Computed values

SnCuLaS3 [Ama2] by PBEsol => heat of formation -1.11 eV per atom
Al3InSi2S2 [C2] by HSE06 => calculated energy band gap 1.86 eV
FrCs3Br4 [Cmmm] by HSE06 => softest optical mode frequency at q = 0 (negative if unstable) 24.52 cm-1
ordered RbMg0.5Cd0.5As [P-4m2] by LDA => heat of formation -0.64 eV per atom
Ba2YO3F [P4/nmm] by SevenNet-l3i5+D3(BJ) (machine-learned potential) => heat of formation -3.27 eV per atom
orthorhombic silicon disulfide by r2SCAN+D3(BJ) => cell parameter a 5.499 Å, cell parameter along the b axis 9.601 Å, lattice parameter c 5.517 Å, density ρ 2.103 g cm⁻³, mean nearest-neighbour (NN) spacing 2.131 Å [measured: a = 5.564 Å (structure determination, on the paper's own axes), density 2020 kg/m³ (298 K)]
W3Mo5 [P-4m2], on the lattice of Ta3Mo5 by r²SCAN => e-ph resistivity at 300 K (I ∥ ab) 8.091 μΩ-cm, phonon-limited electrical resistivity ρc at 300 K 7.929 μΩ-cm, total EPC strength λ 0.346, 300 K electron mean free path 12.05 nm
InBN2 [P-4m2], under biaxial strain of +1.5% in the (110) plane, other dimensions fixed by r²SCAN => calculated energy band gap 0.93 eV
AuNb2 [P4/nmm] by r2SCAN+SOC => DOS within ~0.2 eV of EF 0.789 states/eV per atom
Al2Ga3InAs6 [Pmm2], lattice fixed to that of InGa3Al2P6 by HSE06 => calculated Eg^dir 1.648 eV
scheelite-type scandium vanadate [I4_1/a], (110) in-plane biaxial strain of +1% by r²SCAN => calculated energy band gap 2.71 eV [measured: unstrained ScVO4 (I41/amd): optical gap 3.49 eV (77 K, lowest band of the luminescence excitation spectrum)]
PbSnGe3Si3 [Pm] by PBEsol => softest optical mode frequency at q = 0 (negative if unstable) 35.70 cm-1
TiSi3C4 [Pmm2], (001) in-plane biaxial strain of +0.5% by LDA => E(ε) − E(0) 0.575 meV atom⁻¹, half-trace of the in-plane stress tensor (compression negative) 1.718 GPa
ordered TiTa0.5Nb1.5 [P3m1], lattice fixed to that of Ti2TaW3 by PBEsol => e-ph resistivity at 300 K (I ∥ ab) 57.23 μΩ-cm, phonon-limited electrical resistivity ρc at 300 K 33.78 μΩ-cm, total EPC strength λ 1.183, 300 K electron mean free path 1.856 nm
NiCoRh4La2B2 [I4/mmm] by rev-vdW-DF2 (remark: doubtful: it includes the strain energy of another functional's geometry) => heat of formation -0.57 eV per atom
SnHgZn3S3Te2 [Cm] by PBEsol (remark: without LO-TO splitting) => highest phonon wavenumber at q = 0 (without LO–TO splitting) 318 cm-1
AlPtTa [Imma] by rev-vdW-DF2 => DOS within ~0.2 eV of EF 0.570 states/eV per atom
SrLa2S2F4 [I4/mmm], +0.5% biaxial strain in the (001) plane by r2SCAN+rVV10 => average volume per atom 18.0 A^3/atom
ordered LiNbSe1.5S0.5 [P3m1] by MS2 => mh* (harmonic average over directions) 0.670 m0
Pd5Ag [P4/mmm] by r²SCAN => softest optical mode frequency at q = 0 (negative if unstable) 63.69 cm-1
SnSi2 [I4_1/amd], (110) in-plane biaxial strain of +0.8% by AM05 => average volume per atom 24.7 A^3/atom
ordered Ba0.25Sr0.5Ca0.25Te [Cmmm] by HSE06 => mean nearest-neighbour (NN) distance of strontium for a coordination number of 6 3.354 Å
chalcopyrite TlCuSe2 by PET-OMAD-S (machine-learned potential) => average volume per atom 25.1 A^3/atom [measured: volume 24.81 Å³/atom (diffraction)]
Al3In3NP5 [P3m1] by LDA => average volume per atom 20.7 A^3/atom
Pt3Sr2Ge [R-3m] by MACE-MPA-0 (machine-learned potential) => average volume per atom 20.4 A^3/atom
Zn3Pt2Sc [P6/mmm] by TM => average volume per atom 15.9 A^3/atom
calcium metaborate (CaB2O4) [Cccm] by HSE06 => calculated energy band gap 7.35 eV
KMgAgTe2 [I-4m2] by r²SCAN => softest optical mode frequency at q = 0 (negative if unstable) 45.85 cm-1, isotropic average of the lattice thermal conductivity tensor at 300 K 0.642 W/mK, basal-plane (⊥ c) lattice thermal conductivity at T = 300 K 0.736 W/mK, c-axis κ_lat at 300 K 0.452 W/mK, isotropic average of the lattice thermal conductivity tensor at 300 K in the absence of isotopic disorder 0.649 W/mK
ordered SnS1.5Se0.5 [C2/m] by LDA => heat of formation -0.44 eV per atom
Al2NbTi [Fm-3m] by PET-OMAD-S (machine-learned potential) (remark: doubtful: the cell is unstable against strain in DFT) => c11 58.58 GPa, c12 163.5 GPa, c44 64.82 GPa
AlInMgO4 [R3m], +3% uniaxial deformation along [0001], cell otherwise fixed by r²SCAN => calculated Eg^dir 3.311 eV
Cu3RhPt2 [P4/mmm] by LDA => DOS within ~0.2 eV of EF 1.351 states/eV per atom, maximum local spin moment 0.000 Bohr magnetons